crystal; space group; system; method; remark; result; measured
Cl-covered m-HfO2(-111) (terminal: 2.3 nm⁻², bridging: 6.9 nm⁻²); -; reaction Cl* + SiMe3(NMe2) → NMe2* + SiMe3Cl (SiMe3(NMe2) = (dimethylamino)trimethylsilane), 1.31 nm² cell; r²SCAN+rVV10; includes the strain of a crowded layer; "dTS(Si–Cl) of the bond formed in the reaction 2.29 Å; dTS(N–Hf) of the bond formed in the reaction 2.29 Å; dTS(Si–N) of the bond cleaved in the reaction 2.43 Å; dTS(Cl–Hf) of the bond cleaved in the reaction 2.65 Å; lower bound on the magnitude of the imaginary vibrational frequency at the transition state 136 cm-1; ZPE correction to ETS (reference: separated reactants) 0.11 eV"; -
diamond cubic Si; Fd-3m; Tl on Si's site, charge -1, atom: Si with 3 Si at 2.33 Å and 1 Tl at 2.53 Å, 2.5 Å from the defect; PBEsol ΔSCF on r²SCAN geometries; "such values missed their lab check; one k-point can split like atoms by about 0.3 eV; the frozen core may make Si's shifts 10 to 20% too large"; Si 2p core-level shift relative to the perfect crystal -0.70 eV; -
am-InGaZnO4; -; "O atom (bonded to 2 In and 1 Zn; 3.17 Å from the defect) at an O vacancy (charge +2; the missing O was bonded to 2 In and 2 Zn; nearest metals Zn at 2.2 Å, In at 2.3 Å, In at 2.4 Å, Zn at 2.5 Å and Zn at 3.4 Å)"; r²SCAN; "not checked against measurements; a learned potential made the glass; without the cell's charged background, about 0.2 eV higher per unit of positive charge; with the core hole its sign may differ"; "O 1s binding energy shift in the initial-state approximation, relative to the O mean in the pristine film -0.25 eV; initial-state O 1s core-level shift (CLS) from the same atom's binding energy in the pristine structure 0.26 eV"; -
Si2ON2; Cmc21; Cl on N's site; HSE06; -; "nearest-neighbour Cl–Si distance, charge state -2 2.52 Å; off-centre displacement of the Cl atom at charge -2 2.23 Å"; -
the reaction CH2CHCH2* → CH2CCH2* + H* on Mo(111); -; -; optB88-vdW//rev-vdW-DF2; not checked against measurements; reaction energy for separately adsorbed reactants and products -0.06 eV; -
amorphous 3:1:2 indium-gallium-zinc oxide; -; "O atom (bonded to 2 In and 1 Zn; 3.65 Å from the defect) at interstitial H (charge +1; as a hydroxyl; nearest metals In at 2.6 Å, In at 2.6 Å, In at 2.7 Å, In at 3.1 Å and In at 3.3 Å)"; r²SCAN; "such values missed their lab check; a learned potential made the glass"; "C_Q (e²qQ/h) of ¹⁷O 4.61 MHz; quadrupole asymmetry parameter η 0.74"; -
otherwise H-covered Ge(001)-2×1; -; reaction SiHCl3(g) → SiHCl2* + Cl* (dissociative adsorption) at the two atoms of one dimer (bare Ge and bare Ge), 2.56 nm² cell; HSE06-D3(BJ)//r²SCAN+rVV10 with a ωB97M-V cluster correction; not checked against measurements; "energy of adsorption before reaction, with negative values for bound states -0.51 eV; product energy referenced to the separated reactants -1.77 eV"; -
Ta(OEt)5 adsorbed on hydroxylated α-Al2O3(0001), with 15.3 bridging OH per nm²; -; coverage 0.73 per nm², intact; r²SCAN+rVV10; -; "shortest interfacial Ta-O bond, adsorbate Ta to substrate O 2.18 Å; O-H(surf)···O hydrogen bond length (shortest, H···O) 1.79 Å; maximum change in Ta–O bond length upon adsorption 0.068 Å; maximum change in C–O bond length upon adsorption 0.013 Å"; -
MeOH adsorbed on a free monolayer of MoS2; -; coverage 0.72 per nm², intact; rev-vdW-DF2//r²SCAN+rVV10; not checked against measurements; adsorption energy (negative if bound) -0.22 eV; -
a-SiO2 in the dried state (surface concentration of free OH: 1.4/nm²) with Si sites that are strained and exposed; -; "reaction HfCl4 → HfCl3* + Cl* at a full inhibitor layer of aniline (bound by aniline → C6H6N* + H*; 1.4 per nm²), 1.45 nm² cell, gas at 10 Pa"; transition-state theory on rev-vdW-DF2//r²SCAN+rVV10; "not checked against measurements; an unconfirmed saddle; one patch of a glass that a learned potential made; the slab has a lower form; with estimated vibrations"; log10 of the rate constant from the adsorbed state in s⁻¹ at 250 °C 1.7; -
the gas-phase dissociative ionization e⁻ + Ni(CO)3(PMe3) → Ni(CO)3⁺ + PMe3 + 2 e⁻; -; -; B2GP-PLYP-D3(BJ)//ωB97X-D3(BJ); "not checked against measurements; the double hybrid and the other functionals disagree"; thermochemical threshold Eth(0 K) 11.60 eV; -
GeH2I → GeH2 + I (gas phase); -; -; PBE0-D3(BJ)//ωB97X-D3(BJ); not checked against measurements; bond dissociation energy D_0 2.01 eV; -
Fe adsorbed on a freestanding phosphorene monolayer; -; -; HSE06; "the same atoms are lower as another defect; such sites, shapes and spins missed their lab check"; "Bader partial charge on the Fe atom, cell charge 0 0.86 e; overall spin moment when the charge is -1 3 μ_B; nearest-neighbour Fe–P distance in charge state -1 2.33 Å; Bader partial charge on the Fe atom, cell charge -1 0.61 e"; -
electron-attachment-induced cleavage of vapor-phase AlHCl2 into neutral AlHCl and the atomic chlorine anion; -; -; PBE0-D3(BJ)//ωB97X-D3(BJ); not checked against measurements; thermochemical threshold Eth(0 K) 1.40 eV; -
vapor-phase WCl5(NH2) splitting into neutral WCl5 and NH2 fragments; -; -; B2GP-PLYP-D3(BJ)//ωB97X-D3(BJ); not checked against measurements; bond dissociation energy D_0 2.47 eV; -
dissociation of adsorbed H2 into 2 H adatoms on Rh(111) with CH2CHCH2 preadsorbed at 3.0 nm⁻²; -; 1.01 nm² cell; harmonic transition-state theory on rev-vdW-DF2; this method missed its lab check on clean surfaces' barriers; "base-10 logarithm of the per-site reverse rate constant in s⁻¹ at 300 °C and unit coverages 7.5; log10(reaction probability per collision from the gas) at 300 °C, site blocking by the layer ignored 0.0"; -
amorphous In-Zn oxide (In:Zn = 5:1); -; "In atom (with a share of the trapped electrons; neighbours O at 2.13, 2.28 and 2.31 Å; nearest metal In at 3.19 Å; 3.54 Å from the defect) at interstitial H (charge -1; as a hydroxyl; nearest metals Zn at 2.4 Å, Zn at 2.5 Å, In at 2.7 Å, In at 2.7 Å and In at 3.5 Å)"; LAK on r²SCAN geometries; "such values missed their lab check, which had only other elements; a learned potential made the glass; it may ionize in a larger cell; metals trap two of the electrons, and in HSE06 such forms are almost never as stable as charge +1; includes a lasting rearrangement of the glass"; "¹¹⁵In C_Q -307 MHz; quadrupole asymmetry parameter η 0.41"; -
CH3O adsorbed on Ir(211); -; 1.09 nm² cell; r²SCAN+rVV10//rev-vdW-DF2; the surface itself rearranges; average formation energy per adsorbate at a coverage of 12.8 nm⁻², relative to gas-phase CH4, H2O and H2 1.62 eV; -
SiHOC(CH3)(CHC(CH3)(O))(a) fragmentation to acac(a) + SiH(a) on (011)-oriented IrSi with a terminating layer of Si (axes chosen so that b < a < c); -; acac: acetylacetonate; r²SCAN+rVV10//rev-vdW-DF2; "the same calculation in rev-vdW-DF2 missed its lab check; a much lower path may exist"; forward barrier Ea,fwd, referenced to the adsorbed reactant 1.49 eV; -
Al3Sc; Pm-3m; S_i diffusion, under 1 bar each of H2S and H2, as if the solution stayed dilute and no compound formed; r²SCAN + harmonic transition-state theory; not checked against measurements; "log₁₀[Φ/(atoms m⁻¹ s⁻¹)] at 100 °C -22.6; log₁₀[Φ/(atoms m⁻¹ s⁻¹)] at 400 °C -3.7; log₁₀[Φ/(atoms m⁻¹ s⁻¹)] at 800 °C 5.3"; -
V_O in TiN(111)/o-Hf0.5Zr0.5O2/TiN(111) with 5.6 excess O/nm²; -; 4.0 Å from the electrode's outer plane at interface 2, in the orthorhombic Hf0.5Zr0.5O2, at a site bonded to 2 Hf + 2 Zr, 6.3×10¹³ per cm²; r²SCAN; "one site in one model; the oxide holds a little charge at the Fermi level; only its sign was checked against measurements"; electron barrier shift (positive for an increase in effective work function) 0.01 eV; -
reaction of adsorbed SiCl with adsorbed H to give adsorbed HCl and adsorbed Si on the Si-terminated (110) surface of Mo5Si3; -; -; optB88-vdW//rev-vdW-DF2; not checked against measurements; reaction energy for separately adsorbed reactants and products 1.82 eV; -
ScNiGe; Pnma; axes b < a < c; r²SCAN; -; "a 6.466 Å; unit cell dimension b 4.064 Å; c-axis length 7.032 Å"; a = 6.456 Å (Guinier powder X-ray diffraction, on the paper's own axes)
aqueous Si-N scission with OH⁻ as the etching species (Si(OH)3-N(CH3)2 cluster for SiCN); -; 3 further explicit waters, etchant at 1 mol/L, associative path; PBE0-D3(BJ)/SMD//B3LYP-D4; "this method missed its lab check; the change with temperature is unreliable; ωB97M-V's Si-N barriers are far below those from measured etch rates"; log₁₀(k_TST/s⁻¹) per bond (80 °C, [etchant] = 1 M) 4.2; -
Ir single atom on freestanding graphene with a V6 hole (one C6 ring removed) edged by 6 substitutional O atoms; -; where it lands; r²SCAN+rVV10; this method missed its lab check; atom-to-midplane distance of the sheet 2.04 Å; -
missing O atom with S added, near the boundary of amorphous SiO2 on amorphous InGaZnO4 (model 2); -; 5.7 Å into the amorphous SiO2 from interface 1; TASK; "one site in one model; one charge is only metastable; the same calculation in HSE06 missed its lab check"; thermodynamic transition level ε(+1/0) relative to the valence band maximum of amorphous InGaZnO4 -0.26 eV; -
pseudomorphic Au on Fe(100); -; -; PBEsol; the same calculation in r2SCAN+rVV10 missed its lab check on wetting; "energy per atom to add ML 1, referenced to strain-free bulk metal (negative if wetting) -0.71 eV; energy cost per atom of growing monolayer 2 from strain-free bulk metal 0.01 eV; energy cost per atom of growing monolayer 3 from strain-free bulk metal 0.04 eV; first-monolayer wetting energy per unit area relative to the bulk metal (negative = wetting) -1.46 J/m^2; −E_ads per atom for the first monolayer, relative to free atoms (positive = bound) 4.44 eV; energy change per atom on swapping the first monolayer with the substrate's outermost layer 1.23 eV"; -
Cl_Si defect 4.2 Å beneath the Si-terminated MnP-type RhSi(011) surface; -; axes b < a < c; rev-vdW-DF2; -; "height of Cl relative to the top atomic plane of the clean surface -4.17 Å; Cl offset from the lattice site 0.21 Å; nearest-neighbor Cl–Rh distance 2.45 Å; nearest-neighbor Cl–Si distance 2.87 Å; Bader charge of the chlorine atom -0.43 e; maximum atomic displacement d_max in the host 0.38 Å"; -
P4mm BaTiO3(001) slab between two SrO-terminated SrRuO3(001) electrodes held at the same potential; -; 21 cation planes thick, ending in TiO2, cubic perovskite SrRuO3 strained to fit the film, abrupt single-domain model; HSE06 band edges on the r²SCAN+rVV10 line-up; this method missed its lab check; "electron injection barrier at the electrode from which the polarization points away 1.57 eV; Φn (P pointing toward the interface) 0.71 eV; hole Schottky barrier height with polarization pointing away from the interface 1.75 eV; hole barrier Φh at the interface with positive bound polarization charge 2.61 eV"; -
SnF4(001); -; reaction Sn(CH3)* + F* + CH4(g) → Sn(CH3)2* + HF(g) at a top Sn atom (originally bonded to 6 F), 1.65 nm² cell; r²SCAN+rVV10; "not checked against measurements; a state may be metastable"; energy of reaction for ligand uptake 1.97 eV; -
InHCl2 → InHCl + Cl (gas phase); -; -; CCSD(T)//ωB97X-D3(BJ); not checked against measurements; bond dissociation energy D_0 3.92 eV; -
Ca/Hf co-doped zinc-blende Al0.67Sc0.33N (2.08% Ca and 2.08% Hf, as fractions of cation sites); -; stress-free, one quasi-random Al30Sc16HfCaN48 cell; HSE06 on r²SCAN+rVV10 geometries; not checked against measurements; energy referenced to the wurtzite polymorph 125.9 meV per formula unit; -